First-principles data

Sb3Se3O (space group P63/m, hexagonal) by MS2 (remark: doubtful: it includes the strain energy of another functional's geometry) -> E_f -0.40 eV per atom
SnCu2Tl2Se4 (space group C2/m, monoclinic) by DFT-r2SCAN -> ⟨dNN⟩ (Sn site, 6-fold coordination) 2.776 Å
InCuFe2S4 (space group I-42m) by MACE-MPA-0 (machine-learned potential) -> arithmetic mean of the Voigt and Reuss shear moduli 19.58 GPa, VRH Young's modulus 52.68 GPa, polycrystalline Poisson's ratio ν (Hill average) 0.345, isotropic aggregate VP 4.394 km s⁻¹, aggregate shear-wave velocity VS 2.136 km s⁻¹, elastic-constant Debye temperature TD 262.2 K
AlRuLa (space group C2/m, monoclinic) by DFT-PBEsol -> elastic-constant Debye temperature TD 265.8 K
alpha-TeO2 (space group P41212), -2% uniaxial strain along [001] by DFT-HSE06 -> lattice parameter a 4.880 Å, lattice parameter c 7.532 Å, calculated density 5.910 g cm⁻³, largest O–ligand distance in the first coordination shell 2.117 Å [experiment: unstrained TeO2 (P41212): a = 4.808, c = 7.612 Å (diffraction); unstrained TeO2 (α, P41212): density 6.02 g/cm³]
Cd2Pd4Mg3 (space group P-3m1, trigonal) by DFT-HSE06 -> calculated E_gap 0.00 eV
Ti4B2SnPb (space group P2/m, monoclinic) by DFT-PBEsol -> mean atomic volume 16.0 Å3/atom
Al2Ti5C3 MAX phase by DFT-r2SCAN -> E_f -0.88 eV per atom